{"compound": "CoAl2", "space_group": "#65", "method": "SevenNet-0 (machine-learned potential)", "remark": "doubtful: it relaxed to a cell whose proportions differ from the given one's by over 8%; without LO-TO splitting", "top zone-centre optical mode [cm^-1]": 388}
{"compound": "In3PAs2", "space_group": "#44", "method": "GFN1-xTB (tight binding)", "remark": "without LO-TO splitting", "top zone-centre optical mode [cm^-1]": 326}
{"compound": "NbP", "space_group": "I41md", "system": "-1% biaxial strain in the (001) plane", "experiment": "unstrained NbP (non-centrosymmetric body-centred tetragonal (NbAs type), I41md): highest zone-centre phonon = 389.2 cm⁻¹ (single crystal, 300 K, polarized micro-Raman)", "method": "GGA-PBEsol", "remark": "without LO-TO splitting", "top zone-centre optical mode [cm^-1]": 393}
{"compound": "MnRhCd2", "space_group": "#225", "method": "MACE-MPA-0 (machine-learned potential)", "remark": "without LO-TO splitting", "top zone-centre optical mode [cm^-1]": 174}
{"compound": "Sr2Cd4TlIn", "space_group": "#166", "method": "PET-OMAD-S (machine-learned potential)", "remark": "without LO-TO splitting", "top zone-centre optical mode [cm^-1]": 137}
{"compound": "Bi2O2Se", "space_group": "I4/mmm", "system": "-1.6% uniaxial strain along [001]", "method": "PET-OMat-S+D3(BJ) (machine-learned potential)", "remark": "without LO-TO splitting", "top zone-centre optical mode [cm^-1]": 430}
{"compound": "TiTa", "space_group": "Cmmm", "method": "EAM (force field)", "remark": "without LO-TO splitting", "top zone-centre optical mode [cm^-1]": 243}
{"compound": "LuGdTe2", "space_group": "R-3m", "method": "PET-OMat-S (machine-learned potential)", "remark": "without LO-TO splitting", "top zone-centre optical mode [cm^-1]": 145}
{"compound": "MoSTe", "space_group": "#160", "system": "+2.4% biaxial strain in the (0001) plane", "method": "SevenNet-0+D3(BJ) (machine-learned potential)", "remark": "without LO-TO splitting", "top zone-centre optical mode [cm^-1]": 342}
{"compound": "InGaO3", "space_group": "R32", "system": "-2.25% biaxial strain in the (10-10) plane, other dimensions held", "method": "GGA-PBE", "remark": "without LO-TO splitting", "top zone-centre optical mode [cm^-1]": 643}
{"compound": "GaInPSb", "space_group": "#25", "system": "+2% biaxial strain in the (001) plane, other dimensions held", "method": "GGA-PBE", "remark": "without LO-TO splitting", "top zone-centre optical mode [cm^-1]": 274}
{"compound": "Fe2OS", "space_group": "R3m", "method": "PET-OMat-S (machine-learned potential)", "remark": "doubtful: it relaxed to a cell whose proportions differ from the given one's by over 8%; without LO-TO splitting", "top zone-centre optical mode [cm^-1]": 343}
{"compound": "RbNiCl3", "space_group": "#194", "method": "PET-OMat-S (machine-learned potential)", "remark": "without LO-TO splitting", "top zone-centre optical mode [cm^-1]": 269}
{"compound": "Hf2V", "space_group": "#187", "method": "SevenNet-0 (machine-learned potential)", "remark": "without LO-TO splitting", "top zone-centre optical mode [cm^-1]": 130}
{"compound": "ScAl3N4", "space_group": "#25", "method": "r²SCAN", "remark": "without LO-TO splitting", "top zone-centre optical mode [cm^-1]": 762}
{"compound": "Cr3Si-type Nb3Pt", "system": "at 8 GPa", "method": "PET-OMat-S (machine-learned potential)", "remark": "without LO-TO splitting", "top zone-centre optical mode [cm^-1]": 311}
{"compound": "HfSiO4", "space_group": "F-43m", "experiment": "HfSiO4 (I41/amd): highest zone-centre phonon = 1018 cm⁻¹ (Raman spectroscopy)", "method": "GGA-PBE", "remark": "without LO-TO splitting", "top zone-centre optical mode [cm^-1]": 1056}
{"compound": "ReFe3Ge8", "space_group": "#21", "method": "SevenNet-0 (machine-learned potential)", "remark": "doubtful: it relaxed to a cell whose proportions differ from the given one's by over 8%; without LO-TO splitting", "top zone-centre optical mode [cm^-1]": 187}
{"compound": "Sr2TiNbO6", "space_group": "#123", "method": "SevenNet-l3i5 (machine-learned potential)", "remark": "without LO-TO splitting", "top zone-centre optical mode [cm^-1]": 680}
{"compound": "MgW", "space_group": "Cmmm", "method": "GGA-PBEsol", "remark": "without LO-TO splitting", "top zone-centre optical mode [cm^-1]": 291}
{"compound": "NiAl2", "space_group": "#164", "system": "+1.5% biaxial strain in the (0001) plane", "method": "GGA-PBEsol", "remark": "without LO-TO splitting", "top zone-centre optical mode [cm^-1]": 355}
{"compound": "LiCuO2", "space_group": "#12", "system": "at 2.5 GPa", "method": "GGA-PBEsol", "remark": "without LO-TO splitting", "top zone-centre optical mode [cm^-1]": 647}
{"compound": "InAlN2", "space_group": "P3m1", "system": "+2% uniaxial strain along [0001], other dimensions held", "method": "GGA-PBE", "remark": "without LO-TO splitting", "top zone-centre optical mode [cm^-1]": 662}
{"compound": "ZnInPS", "space_group": "R3m", "method": "PET-OMAD-S (machine-learned potential)", "remark": "without LO-TO splitting", "top zone-centre optical mode [cm^-1]": 338}